Calculations on Ni at the Pb position in B1 lead telluride (1 out of 16) with r2SCAN yield a lattice parameter a of 6.525 Å, a mean distance between the dopant and its 6 nearest neighbours of 3.169 Å and a relative variation of the volume per atom of -0.529 %.

With r2SCAN, we obtain for InAlBSb3 [No. 8] a lattice parameter a of 14.07 Å, a lattice parameter b of 4.184 Å, a lattice constant c of 6.095 Å, a density of 5.315 g cm⁻³, an average nearest-neighbour interatomic distance of 2.457 Å and a lattice angle β of the conventional cell of 115.6 degrees.

Calculations on ScGe2Sb3Te8 [No. 8] with r²SCAN+rVV10 yield a lattice parameter a of 27.78 Å, a lattice parameter b of 4.196 Å, a lattice constant c of 7.275 Å, a density of 6.196 g cm⁻³, an average nearest-neighbour interatomic distance of 2.915 Å and a lattice angle β of the conventional cell of 94.78 degrees.

With r2SCAN, we obtain for Ta at the W position in WN2 (tungsten dinitride) [No. 227] (1 out of 8) a lattice parameter a of 8.548 Å, a mean distance between the dopant and its 4 nearest neighbours of 1.915 Å and a relative variation of the volume per atom of 1.570 %.

Calculations on Mg at the Li position in LiH2AsOF6 [No. 74] (1 out of 4) with HSE06 yield a lattice parameter a of 7.687 Å, a lattice parameter b of 10.56 Å, a lattice constant c of 6.329 Å, a mean distance between the dopant and its 6 nearest neighbours of 2.034 Å and a relative variation of the volume per atom of 1.491 %.

Calculations on ordered InP0.8As0.2 [No. 82] with r2SCAN yield a lattice parameter a of 9.399 Å, a lattice constant c of 5.945 Å, a density of 4.888 g cm⁻³, an average nearest-neighbour interatomic distance of 2.565 Å and a shortest nearest-neighbor distance of 2.557 Å.

With r2SCAN, we obtain for Bi substituting for Ti in TiRh3 [Pm-3m] (1 in 8) a lattice parameter a of 3.844 Å, a mean distance between the dopant and its 12 nearest neighbours of 2.787 Å and a relative variation of the volume per atom of 1.848 %.

Experimentally, TiCo3 (Pm-3m) has a = 3.614 Å (diffraction). Calculations on L12 TiCo3 with r2SCAN (remark: doubtful) yield a lattice parameter a of 3.588 Å, a density of 8.078 g cm⁻³, an average nearest-neighbour interatomic distance of 2.537 Å and an average distance between Ti and its 12 nearest neighbours of 2.537 Å.

Calculations on La at the Ta position (site 2 of 2) in monoclinic tantalum ditelluride [No. 12] (La doping level: 11.1%) with r²SCAN+D3(BJ) (remark: doubtful: the cells may differ in a second way, such as a distortion that only some of them made, so their differences needn't come from the stated change) yield a lattice parameter a of 15.02 Å, a lattice parameter b of 3.763 Å, a lattice constant c of 9.419 Å and a relative variation of the volume per atom of 5.226 %.

With r2SCAN, we obtain for MgCu3Zn2 [No. 194] a lattice parameter a of 4.156 Å, a lattice constant c of 10.91 Å, a density of 7.036 g cm⁻³, an average nearest-neighbour interatomic distance of 2.513 Å and a shortest nearest-neighbor distance of 2.439 Å.

Calculations on Zn substituting for Au in LaYAuSi3 [Fmmm] (1 in 4) with r2SCAN yield a lattice parameter a of 8.202 Å, a lattice parameter b of 8.641 Å, a lattice constant c of 14.24 Å, a mean distance between the dopant and its 3 nearest neighbours of 2.354 Å and a relative variation of the volume per atom of -0.759 %.

Calculations on Cu at the Ta position in rock-salt tantalum carbide (1 out of 16) with r2SCAN yield a lattice parameter a of 4.461 Å, a mean distance between the dopant and its 6 nearest neighbours of 2.290 Å and a relative variation of the volume per atom of -0.042 %.